crystal	space group	measured	theory	atomic volume [A^3/atom]
orthorhombic NiMnSi	-	-	DFT (r2SCAN)	12.0
Fe₃Te₄	C2/m, no. 12	-	DFT (r2SCAN)	25.1
Nb₉Ir₂N₈	R3m, no. 160	-	DFT (LDA)	11.2
BaScON	P4/nmm	-	DFT (r2SCAN)	16.8
Gd₆CmO₁₂	R3̄, no. 148	-	DFT (r2SCAN)	14.6
Hf₈Ba₇KN₁₆	Amm2, no. 38	-	DFT (r2SCAN)	17.9
TaTi₄C₅	I4/m, no. 87	-	DFT (r2SCAN)	10.3
TcNb₁₅C₁₆	I4mm, no. 107	-	DFT (r2SCAN)	11.4
Sn₇Sr₉K₈HCl₃₈F	P1, no. 1	-	r²SCAN+rVV10	26.4
Al₂SiS₂	R3̄m, no. 166	-	r²SCAN+D4	21.8
MoO₃	P6₃22, no. 182	MoO3 (Pnma): volume 12.69 Å³/atom (diffraction)	DFT (r2SCAN)	14.7
Ga₃ScCa₄O₁₀	P2₁/c, no. 14	-	hybrid DFT (HSE06)	12.6
Sr₂CuAs₂O₈	C2/m, no. 12	-	DFT (PBEsol)	15.2
In2Se3	Cm	In2Se3 (R-3m): volume 27.85 Å³/atom (diffraction)	r²SCAN+rVV10	26.8
Sc₆Ba₄O₁₃	Iba2, no. 45	-	DFT (r2SCAN)	14.9
WLa₆N₈	Fm3̄m, no. 225	-	DFT (r2SCAN)	17.8
YTlTeSe	R3m, no. 160	-	r²SCAN+rVV10	31.4
Al₂₄OsRe₂₃Si₂₄	Amm2, no. 38	-	DFT (r2SCAN)	13.5
SnNaRbGeO₅	P2₁/c, no. 14	-	r²SCANh	16.6
Mg₂₀Sr₄Ge₁₅	P4/m, no. 83	-	DFT (r2SCAN)	23.1
MoWO₆	P1̄, no. 2	-	DFT (r2SCAN)	13.3
Be₃Ac₄O₉	I2₁3, no. 199	-	DFT (r2SCAN)	14.3
Sn₂GeO₆	P2₁/c, no. 14	-	r²SCAN+rVV10	11.0
ZnTa₁₃C₁₄	R3̄, no. 148	-	DFT (r2SCAN)	11.1